Task: estimate the TM result for LiLa2AuO2Te2 (P-4m2).
Answer: atomic volume 21 A^3/atom

Task: estimate the PET-MAD-S 1.6 (machine-learned potential) result for Pt2ZnAl2 (P-3m1) (P = 8 GPa).
Answer: atomic volume 15 A^3/atom

Task: estimate the PET-OMAD-S (machine-learned potential) result for Ag2Cu4Pt (Imm2).
Answer: atomic volume 13 A^3/atom

Q: What does HSE06 give for Ta5W2 (C2/m) ((001) in-plane biaxial strain of -0.5%)?
A: The calculated E_gap is 0.0 eV.

Task: estimate the EAM (force field) result for Cu3CoPtNi (P4mm) (remark: doubtful: it relaxed to a cell whose proportions differ from the given one's by over 8%).
Answer: atomic volume 12 A^3/atom

Q: What does MS0 give for CsMnFeO6 (P-31m) (remark: not the ground state; doubtful: it includes the strain energy of another functional's geometry)?
A: The E_form is -1.4 eV/atom.

Task: estimate the r2SCAN result for Fe5Co2Ni (Cmm2) (under uniaxial strain of +2% in the [100] direction).
Answer: DOS within ~0.2 eV of EF 0.652 states/eV per atom, spin polarisation in the vicinity of the Fermi level -59.83 % and highest spin moment of any atom 2.737 μB

Q: What does PBEsol give for BeCu2SnSe4 (Ama2) (remark: doubtful: it relaxed to a cell whose proportions differ from the given one's by over 8%)?
A: The DOS within ~0.4 eV of EF is 0.328 states/eV per atom and the energy relative to the I-4 ordering is 65.73 meV per atom.

Task: estimate the PBEsol result for InSnO3 (P-31m).
Answer: bulk modulus 86 GPa

Task: estimate the rMS-RPBEl result for Rh2Sn3Pb (Fmm2).
Answer: calculated E_gap 0.0 eV

Q: What does SCAN+rVV10 give for BaLaFeNbO6 (I-4)?
A: The atomic volume is 13 A^3/atom.

Task: estimate the MACE-MPA-0+D3(BJ) (machine-learned potential) result for AgIrS2 (P-3m1).
Answer: atomic volume 17 A^3/atom

Q: What does r2SCAN give for Cu4LiAl (C2/m) (uniaxial ε_[001] = +2%, ε⊥ = 0)?
A: The average nearest-neighbor distance is 2.558 Å, the shortest Li–neighbor distance in the first coordination shell is 2.567 Å and the maximum distance from Li to its first-shell neighbors is 2.675 Å.

Q: What does HSE06 give for HfPo (P63/mmc)?
A: The atomic volume is 26 A^3/atom.
Experimentally, it has a volume of 23.95 Å³/atom (diffraction).

Q: What does PBEsol give for Pb3SeTe2 (Cmmm) (P = 4 GPa)?
A: The atomic volume is 27 A^3/atom.

Task: estimate the HSE06 result for Ca6Mg2N (Fm-3m).
Answer: E_form -0.3 eV/atom

Q: What does PBEsol+DMFT give for Ti2ScN (R-3m)?
A: The largest persistent d-electron local moment in the paramagnet is 0.142 μB, the largest instantaneous d-shell magnetic moment is 1.561 μB and the quasi-particle mass in units of the bare band mass is 1.138.

Q: What does MACE-MPA-0+D3(BJ) (machine-learned potential) give for AgAlSeSO8 (C2/m) (ordering with C2/m symmetry, 0% of pairs unlike) (remark: doubtful: it relaxed to a cell whose proportions differ from the given one's by over 8%)?
A: The energy relative to the Cm ordering is 3.145 meV per atom.

Q: What does PBEsol give for Au6In (R-3) (P = 5 GPa)?
A: The atomic volume is 17 A^3/atom.

Task: estimate the MACE-MPA-0 (machine-learned potential) result for HfPd3Si5 (Imm2).
Answer: atomic volume 17 A^3/atom

Q: What does GFN1-xTB (tight binding) give for In4Al2P5As (P3m1) (+1.6% biaxial strain in the (0001) plane, other dimensions held)?
A: The E_strained − E_unstrained is 5.674 meV per atom and the half-trace of the in-plane stress tensor (compression negative) is 2.223 GPa.

Task: estimate the rev-vdW-DF2 result for Mg2Ga2S5 (P-3m1) ((0001) in-plane biaxial strain of +2%).
Answer: calculated smallest direct gap 1.019 eV

Task: estimate the MACE-MPA-0 (machine-learned potential) result for Ir5CoAl4 (P4/mmm) ((001) in-plane biaxial strain of +1%).
Answer: atomic volume 14 A^3/atom

Q: What does HSE06+D3 give for C4H4O2 (P-1) (remark: without LO-TO splitting)?
A: The ω_max(Γ) is 3138 cm⁻¹.

Q: What does OFR2 give for Nb2MoRu (P4/mmm)?
A: The DOS within ~0.2 eV of EF is 0.460 states/eV per atom.

Task: estimate the PBEsol result for Cu2CdSnTe4 (I-42m) (+2.4% biaxial strain in the (110) plane).
Answer: E_strained − E_unstrained 8.721 meV per atom and half-trace of the in-plane stress tensor (compression negative) 2.042 GPa

Task: estimate the rMS-RPBEl result for PtHg7 (Fm-3m).
Answer: DOS within ~0.2 eV of EF 0.496 states/eV per atom

Task: estimate the PBEsol result for U2Ni3Al (P6_3/mmc) (under uniaxial strain of +2.4% in the [11-20] direction).
Answer: lattice constant a 5.146 Å, length of lattice vector c 7.573 Å, crystal density 12.79 g/cm³, average nearest-neighbor distance 2.503 Å, shortest U–neighbor distance in the first coordination shell 2.626 Å and maximum distance from U to its first-shell neighbors 3.262 Å

Q: What does mBEEF give for CaMgC2N4 (R-3m)?
A: The atomic volume is 13 A^3/atom.

Task: estimate the PBEsol result for TiRhCoGe (R3m).
Answer: calculated E_gap 0.3 eV

Task: estimate the PBEsol result for Ba4ZrTaRu2O12 (R-3m) (+1% biaxial strain in the (0001) plane) (remark: doubtful: the average over energy may be far from the value at the Fermi level itself, and can even change the other way).
Answer: DOS within ~0.4 eV of EF 0.292 states/eV per atom and spin polarisation in the vicinity of the Fermi level -63.95 %

Q: What does OFR2 give for W2MoSiC4 (P3m1) (ordering with P3m1 symmetry, 10% of pairs unlike)?
A: The DOS within ~0.4 eV of EF is 0.520 states/eV per atom.